When In3PSb2 in No. 44 is calculated with LDA, the volume is 30 Å³ per atom. We ran r²SCAN on sodium niobate (NaNbO3) in No. 160 ((0001) biaxial strain, ε = +0.75%) and found that its volume is 13 Å³ per atom. Measurements on unstrained NaNbO3 (Pbcm) find a volume of 11.92 Å³/atom (diffraction). We ran PET-OMat-S (machine-learned potential) on MoCo2Al in Fm-3m and found that its volume is 13 Å³ per atom. We ran GGA-PBEsol on LaGa2 in No. 191 and found that its volume is 23 Å³ per atom. Experiment gives it a volume of 23.72 Å³/atom (293 K, diffraction). We ran GGA-PBEsol on SnSiO4 in No. 65 ((001) biaxial strain, ε = -2%) and found that its volume is 10 Å³ per atom. We ran GGA-PBEsol on IrCoSi2 in No. 4 (uniaxial strain ∥ [001]: -1.2%) and found that its volume is 12 Å³ per atom. When PtZnSi2 in No. 164 is calculated with SevenNet-0 (machine-learned potential), the volume is 17 Å³ per atom. We ran MACE-MPA-0 (machine-learned potential) on MoPtMn2 in No. 216 and found that its volume is 15 Å³ per atom.